## HgMgS$_2$ (P3m1, #156)
HSE03 results
calculated minimum direct band gap: 1.491 eV

## rhombohedral BiFeO$_3$ (R3c, #161)
DFT-PBE results
remark: doubtful
calculated minimum direct band gap: 1.038 eV

## InAl$_3$As$_4$ (Cm, #8), uniaxial strain ∥ [001]: +2%, transverse dimensions constant
DFT-HSE06 results
calculated minimum direct band gap: 1.881 eV

## BaCaSn$_2$O$_6$ (P4/mmm, #123)
HSE06@PBE results
calculated minimum direct band gap: 3.785 eV

## Ta$_2$O$_5$ (Cmmm, #65)
DFT-PBEsol results
calculated minimum direct band gap: 2.731 eV
expt.: Ta2O5 (Amm2): band gap 4.0 eV (powder, diffuse reflectance)

## CsTlCl$_3$ (Fm$\bar{3}$m, #225)
GLLB-SC results
calculated minimum direct band gap: 2.238 eV

## Al$_2$B$_2$N$_3$P (Pmm2, #25)
HSE06@PBE results
calculated minimum direct band gap: 2.694 eV

## cubic perovskite LaAlO$_3$, uniaxial strain ∥ [001]: +3%, transverse dimensions constant
GW (G0W0 from PBE) results
calculated minimum direct band gap: 4.638 eV
expt.: unstrained LaAlO3 (R-3c): band gap 5.6 eV (single crystal, optical measurement)

## InGaSe$_2$, 2D sheet, uniaxial strain of -1.6% in the sheet plane, transverse to the shortest primitive vector
HSE06+D3(BJ) results
calculated minimum direct band gap: 2.432 eV

## zinc-blende SnC (F-43m)
GW (G0W0 from PBE) results
calculated minimum direct band gap: 1.304 eV

## wurtzite AlN (P63mc), +1% biaxial strain in the (0001) plane, other dimensions held
HSE06@PBE results
calculated minimum direct band gap: 5.292 eV
expt.: unstrained AlN (wurtzite, P63mc): band gap 6.1 eV (0 K)

## Al$_{12}$As$_9$SbP$_2$ (Pm, #6), -1.2% (010) biaxial strain
DFT-PBEsol results
calculated minimum direct band gap: 1.106 eV